DFT results

compound, symmetry, experiment, method, atomic volume [Å^3/atom]
Mg3P2, P-3m1, Mg3P2 (Pn-3m): volume 20.75 Å³/atom (diffraction), GGA-PBEsol, 19.2
Sc4C3, R-3m, -, DFT-LDA, 15.2